| crystal | space group | system | theory | remark | volume [Å³/atom] | experiment |
|---|---|---|---|---|---|---|
| monoclinic AgNi₄Sb | C2/m | - | SOGGA11 | - | 14.3 | - |
| Al2Se3 | Cc | - | PET-OMAD-S+D3(BJ) (machine-learned potential) | - | 23.2 | volume = 24.63 Å³/atom (diffraction) |
| orthorhombic Li₂H₄O₂BrI | Pmm2 | +0.5% uniaxial strain along [001] | DFT (PBEsol) | - | 13.6 | - |
| cubic IrMo₂Ti | F4̄3m | - | DFT (PBEsol) | - | 14.9 | - |
| Sr4Rh4PbSi3 | I4mm | - | DFT (PBEsol) | - | 23.8 | - |
| trigonal Ga₂Rh₂Ge | P3̄m1 | - | vdW-DF3-opt2 | - | 15.7 | - |
| trigonal YLi₂NaP₂ | P3̄m1 | - | PET-OMat-S+D3(BJ) (machine-learned potential) | - | 16.6 | - |
| LaPdGa2Si | Imm2 | - | r²SCAN+SOC | - | 19.0 | - |
| triclinic Ca₂K₂I₅Br | P1 | - | PET-OMat-S (machine-learned potential) | - | 45.2 | - |
| hexagonal pentacopper silicide (Cu₅Si) | P6̄2m | - | HSE06 hybrid DFT | - | 12.0 | - |
| tetragonal Ni₂HfSi₂ | I4/mmm | -2% uniaxial strain along [001] | PET-OMat-S (machine-learned potential) | - | 13.5 | - |
| tetragonal AgW₄ | I4/m | - | PET-OMAD-S (machine-learned potential) | - | 16.0 | - |
| cubic ZnAu | P2₁3 | - | r2SCAN meta-GGA | - | 15.9 | ZnAu (Pm-3m): volume = 16.23 Å³/atom (diffraction) |
| monoclinic SnCsH | P2₁/m | - | HISS+SOC | - | 34.1 | - |
| Ta2WAl9 | Fmmm | - | r²SCAN-L | - | 15.3 | - |
| trigonal Pt₃Ti₂ZrSi₃ | P3m1 | - | SCAN+rVV10 | - | 17.2 | - |
| rhombohedral InYSe₂ | R3m | - | HSE06 hybrid DFT | - | 28.9 | - |
| NaBiHf2O6 | Imm2 | -2% uniaxial strain along [001] | vdW-DF3-opt1 | - | 13.0 | - |
| trigonal TiSi₂C₃ | P3m1 | at 5 GPa | SCAN | - | 10.9 | - |
| monoclinic PbSnAu₂Ag₂O₄ | C2 | -1% biaxial strain in the (001) plane | PET-MAD-S 1.6 (machine-learned potential) | - | 17.1 | - |
| trigonal AlCo₂Ge₂ | P3̄m1 | +1% biaxial strain in the (0001) plane | PET-OMat-S (machine-learned potential) | - | 13.9 | - |
| ZrTiO4 | C2 | - | rigid-ion Morse (force field) | doubtful | 12.9 | - |
| trigonal GaInP₂ | P3m1 | - | r2SCAN meta-GGA | - | 22.9 | - |
| trigonal Al₂LuSi₂ | P3̄m1 | -0.8% biaxial strain in the (0001) plane | mBEEF | - | 18.9 | - |
| tetragonal Ir₂HfSc | I4/mmm | - | vdW-DF3-opt2 | - | 16.8 | - |
| trigonal Rh₃P₃I₅F | P31m | - | rVV10 | - | 25.2 | - |
| ZnCd3SSe2Te | P1 | - | r2SCAN meta-GGA | - | 27.7 | - |
| hexagonal Mo₃WSe₈ | P6̄m2 | +0.75% uniaxial strain along [11-20] | r²SCAN+rVV10 | - | 20.7 | - |
| K2LiAlH6 | Fm-3m | -0.8% biaxial strain in the (001) plane | DFT (PBEsol) | - | 11.3 | - |
| rocksalt cadmium selenide | - | - | rMS-RPBEl | - | 23.4 | CdSe (P63mc): volume = 28.05 Å³/atom (diffraction) |
| tetragonal aluminum phosphide (AlP) | P4₂/mnm | - | r²SCAN+D3(BJ)-ATM | - | 21.3 | - |
| Zr2PdAl3 | R-3m | - | HSE06 hybrid DFT | - | 17.3 | - |